DFT results

formula & symmetry & case & method & volume [Å³/atom] & measured \\
\hline
YFeNb2O8 & P2/c & - & PBE+U & 12.4 & - \\
Hf$_5$NbC$_3$N$_3$ & P3m1 & - & CHGNet 0.3.0 (machine-learned potential) & 12.0 & - \\
Hf$_3$Nb$_2$O$_{10}$ & I4/mmm & (001) in-plane biaxial strain of -2.4% & r²SCAN & 10.1 & - \\
TaNiSi & F$\bar{4}$3m & - & GGA-PBEsol & 14.7 & - \\
fcc Co & - & - & vdW-DF-cx & 10.4 & volume 11.13 Å³/atom (291 K, diffraction) \\
Hf$_2$ZrGe$_2$O$_{10}$ & R3m & - & GGA-PBEsol & 10.1 & - \\
Sb10Te3 & R-3m & +1.5% biaxial strain in the (0001) plane & GGA-PBEsol & 30.9 & unstrained Sb10Te3 (R-3m): volume 30.84 Å³/atom (293 K, diffraction) \\
TiTaPt$_2$Si$_4$ & P2/m & - & GGA-PBE & 15.3 & - \\
Ag2CuIn & Pmm2 & - & PET-MAD-S 1.6 (machine-learned potential) & 16.8 & - \\
PtTe$_2$ & P$\bar{3}$m1 & - & r²SCAN+rVV10 & 25.1 & volume 24.43 Å³/atom (diffraction) \\
InAlO$_3$ & R32 & - & GGA-PBEsol & 10.6 & - \\
In$_3$Ga$_2$BN$_6$ & P3m1 & at a pressure of 7.5 GPa & GFN1-xTB (tight binding) & 12.8 & - \\
CuAu-ordered GaAlN$_2$ & - & uniaxially strained by -3% along [001] & GGA-PBE & 11.1 & - \\
Ba$_2$ZrPbO$_6$ & P4/mmm & (001) in-plane biaxial strain of -1.5% & GGA-PBE & 15.4 & - \\
InH$_2$F & P4/mmm & uniaxially strained by +0.75% along [001] & DFT-LDA & 15.0 & - \\
IrWO$_5$ & Amm2 & uniaxially strained by -2% along [010] & GGA-PBEsol & 12.8 & - \\